Calculated properties

| compound | space group | system | method | remark | average volume per atom [Å³/atom] | experiment |
|---|---|---|---|---|---|---|
| ZnMg$_{5}$O$_{6}$ | P4/mmm | at 4.5 GPa | DFT-r2SCAN | - | 9.1 | - |
| AlGa$_{3}$N$_{3}$Sb | Amm2 | - | DFT-PBEsol | - | 14.6 | - |
| NiZr$_{2}$Ge | P2$_{1}$/m | - | r2SCAN+rVV10 | - | 17.8 | - |
| CaSnO3 | R-3 | - | rigid-ion Morse (force field) | - | 13.4 | volume = 13.29 Å³/atom (diffraction) |
| TlMgO$_{6}$I | P312 | at 12 GPa | DFT-r2SCAN | - | 11.2 | - |
| Ga$_{2}$In$_{3}$As$_{2}$P$_{3}$ | R3m | - | GAM | - | 25.8 | - |
| SnPb$_{5}$S$_{5}$Se | P3m1 | +3.6% biaxial strain in the (0001) plane | DFT-PBEsol | - | 26.5 | - |
| PtTiSc$_{2}$N | P4/mmm | - | DFT-r2SCAN | - | 15.4 | - |
| CdMn$_{3}$N | Pm-3m | - | DFT-PBEsol | not the ground state | 11.2 | - |
| Zn$_{2}$SnCdTe$_{4}$ | I-4 | - | BEEF-vdW | - | 36.0 | - |
| Mg$_{2}$Cd$_{2}$SSe$_{3}$ | P3m1 | - | MACE-MPA-0 (machine-learned potential) | - | 27.7 | - |
| TlHgInCl6 | P312 | - | PET-MAD-S 1.6 (machine-learned potential) | - | 31.4 | - |
| Pt7Ni2 | P-31m | +2.4% biaxial strain in the (11-20) plane | MEAM (force field) | - | 14.5 | - |
| Na$_{2}$Mg$_{2}$SbBi | P4mm | - | optPBE-vdW | - | 28.5 | - |
| W3TaGeSi7 | P4mm | - | vdW-DF3-opt2 | - | 14.1 | - |
| Al8P7As | R3m | - | DFT-PBEsol | - | 20.7 | - |
| Sr2Pd3 | Immm | - | MACE-MPA-0 (machine-learned potential) | - | 24.3 | - |
| Zn$_{2}$AgI$_{5}$ | P1 | - | rev-vdW-DF2 | - | 36.8 | - |
| Al$_{3}$B$_{3}$P$_{4}$As$_{2}$ | P3m1 | - | DFT-r2SCAN | - | 16.7 | - |
| 15R-zinc sulfide | - | - | PET-OMAD-S (machine-learned potential) | - | 19.2 | volume = 19.85 Å³/atom (15-layer polytype, diffraction) |
| InSbS$_{3}$ | Cmc2$_{1}$ | - | HSE06+D3(BJ) | - | 22.5 | - |
| Zn$_{3}$Cd$_{2}$S$_{4}$Te | R3m | - | r2SCAN+D4 | - | 23.1 | - |
| Bi$_{2}$Sn$_{2}$TeS$_{4}$ | Cm | - | DFT-PBEsol | - | 27.9 | - |
| Cd$_{2}$Mg$_{2}$Cs$_{4}$As$_{3}$P | Fmm2 | - | DFT-r2SCAN | - | 31.0 | - |
| Nb | Fd-3m | - | DFT-PBEsol | - | 18.3 | Nb (Im-3m): volume = 18.56 Å³/atom (diffraction) |
| SnZr$_{3}$O | Pm-3m | - | DFT-r2SCAN | - | 18.2 | - |
| alpha-tin | Fd-3m | - | PET-MAD-S 1.6 (machine-learned potential) | - | 35.6 | volume = 34.19 Å³/atom (diffraction) |
| MoWN4 | Pmm2 | - | B1WC | - | 9.3 | - |
| Mo$_{5}$Nb$_{3}$ | Fmmm | - | r2SCAN+SOC | - | 16.4 | - |
| AlGaYLa | F-43m | - | DFT-r2SCAN | - | 25.1 | - |
| Y$_{2}$Mg | P4/mmm | - | r2SCAN+SOC | - | 29.8 | - |
| VTiWSi6 | P2 | - | DFT-PBEsol | - | 13.2 | - |